Simulation summary

Compound & Symmetry & System & experiment & Functional & Remark & Result \\
\hline
WMoO2S2 & No. 187 & - & - & r2SCAN meta-GGA & - & DOS within ~0.4 eV of E_F 0.134 states/eV per atom \\
wurtzite InP & P63mc & - & InP (P63mc): band gap = 1.42 eV (nanostructure, 300 K, photoluminescence) & r2SCAN meta-GGA & - & calculated VBM–CBM gap 1.11 eV \\
Nb4S3Se4Te & No. 8 & - & - & DFT-LDA & - & V/N 21.0 Å³ per atom \\
HfTa2Nb3N6 & No. 6 & neutral tantalum-on-niobium antisite (TaNb) (site 2 of 3), 24-atom cell, μ_i = μ_i(pure element) & - & PET-OMat-S (machine-learned potential) & - & E_f -0.10 eV \\
tetragonal ZrO2 & - & - & volume = 11.16 Å³/atom (diffraction) & DFT (PBEsol) & - & V/N 11.1 Å³ per atom \\
ZrVP & No. 62 & (001)-oriented surface, 7.8 Å thin film & - & DFT (PBEsol) & - & work function 3.90 eV \\
Ta4V & No. 69 & (010)-oriented surface, 6.9 Å thin film & - & DFT (PBEsol) & - & mean nearest-neighbor separation 2.709 Å; extent of the slab's atomic coordinates along the surface normal 4.526 Å; minimum interatomic distance 2.575 Å \\
LuNi2B2C & No. 139 & (100)-oriented surface, 5.1 Å thin film & - & AM05 & doubtful: it includes the strain energy of another functional's geometry & surface energy σ 2.75 J/m2 \\
MoSiC2 & No. 186 & aluminum at the silicon position (AlSi), sublattice concentration 1/8 & - & DFT (PBEsol) & doubtful: it includes the strain energy of another functional's geometry & substitution energy 0.41 eV \\
NbRu2Al & No. 123 & (110)-oriented surface, 4.4 Å thin film & - & PET-MAD-S 1.6 (machine-learned potential) & - & surface energy σ 2.45 J/m2 \\
HfSn3O8 & No. 21 & neutral interstitial hafnium (Hf_i), 36-atom cell, μ_i = μ_i(pure element) & - & DFT (PBEsol) & - & E_f 0.35 eV \\
In2AsSb & No. 156 & (11-20)-oriented surface, 9.0 Å thin film & - & PBEsol+D3(BJ) & - & ionisation energy 4.94 eV \\
MgSnSb2 & No. 160 & indium at the tin position (InSn), sublattice concentration 1/7 & - & WC & doubtful: it includes the strain energy of another functional's geometry & substitution energy -0.01 eV \\
SnSi2 & No. 74 & (100)-oriented surface, H-terminated 8.1 Å slab & - & r2SCAN meta-GGA & - & surface energy γ relative to the bulk crystal and gas-phase H2 0.116 J/m2 \\
CuPt-ordered InAlP2 & R3m & (11-20) surface, 6.0 Å film & - & HSE06@PBE & - & ionisation energy 5.89 eV \\
InGaSbAs & No. 156 & (11-20)-oriented surface, 8.7 Å thin film & - & DFT (PBEsol) & - & ionisation energy 4.93 eV \\
rock-salt ScN & Fm-3m & - & volume = 10.94 Å³/atom (diffraction) & DFT (PBEsol) & - & V/N 11.2 Å³ per atom \\
monoclinic As2Se3 & P21/c & sheet, 1 layer & - & PBE+D3(BJ) & - & E_vac − E_CBM 3.77 eV \\
PtNiSi2 & No. 99 & (110)-oriented surface, 4.6 Å thin film & - & DFT (PBEsol) & - & mean nearest-neighbor separation 2.334 Å; extent of the slab's atomic coordinates along the surface normal 2.587 Å; minimum interatomic distance 2.272 Å \\
Ag2CuSn & P21/m & (010) surface, 9.1 Å film & - & DFT (PBEsol) & - & mean nearest-neighbor separation 2.718 Å; extent of the slab's atomic coordinates along the surface normal 7.106 Å; minimum interatomic distance 2.639 Å \\
Sn3Ge5CSi3 & P3m1 & Al substituting for Ge (site 5 of 5), 20% Al & - & rev-vdW-DF2 & - & DOS within ~0.4 eV of E_F 0.190 states/eV per atom \\
MnFe2Ni3 & No. 10 & - & - & DFT (PBE) & - & DOS within ~0.2 eV of E_F 0.894 states/eV per atom; spin polarization around the Fermi energy 8.90 %; maximum spin magnetic moment on a single atom 2.511 Bohr magnetons \\
InGaAlAs3 & No. 44 & (010)-oriented surface, 8.2 Å thin film & - & PBE0@PBE & - & calculated smallest valence-to-conduction band gap at the same k-point 2.516 eV \\
orthorhombic tridymite (SiO2) & No. 20 & arsenic at the oxygen position (AsO) (site 2 of 3), with 12.5% arsenic & undoped SiO2 (phase not stated): band gap = 9.0 eV (300 K) & DFT (PBEsol) & - & calculated maximum gap around the Fermi energy 2.228 eV; calculated energy separation between the highest filled and lowest empty states 0.845 eV \\
BN & P-6m2 & sheet, 1 layer & BN (cubic, F-43m): electron affinity = -0.3 eV & SCAN & - & E_vac − E_CBM 0.84 eV \\
WRuSi & No. 157 & neutral silicon vacancy (VSi) (9-fold site), 27-atom cell, μ_i = μ_i(pure element) & - & BLYP & doubtful: it includes the strain energy of another functional's geometry & E_f 1.05 eV \\
Cd3Zn2S3TeSe & No. 1 & - & - & DFT (PBE) & - & electron band mass 0.12 m_0 \\
VSnH & No. 187 & (11-20)-oriented surface, 8.1 Å thin film & - & MACE-MPA-0 (machine-learned potential) & - & surface energy σ 0.94 J/m2 \\
Cu3Al4 & No. 12 & cadmium at the aluminum position (CdAl) (next to 5 Al and 7 Cu), sublattice concentration 1/20 & - & DFT (PBE) & - & substitution energy 0.68 eV \\
InGaMgO4 & No. 160 & nitrogen at the oxygen position (NO) (next to 3 In and 1 Mg), with 25% nitrogen & - & DFT (PBEsol) & - & calculated maximum gap around the Fermi energy 0.617 eV; calculated energy separation between the highest filled and lowest empty states 0.000 eV \\
GeSSe & - & neutral Se vacancy in a sheet, 36-atom cell, from the pure elements & - & PBE+D3(BJ) & doubtful: it includes the strain energy of another functional's geometry & E_f 0.03 eV \\
Li2CO3 & No. 12 & - & Li2CO3 (monoclinic, C2/c): density = 2.11 g/cm³ & DFT (PBE) & - & ρ 2.168 g cm⁻³; mean nearest-neighbor separation 1.556 Å; a-axis length 8.696 Å; b 4.894 Å; c-axis length 5.429 Å; cell angle beta (conventional cell) 101.6 degrees \\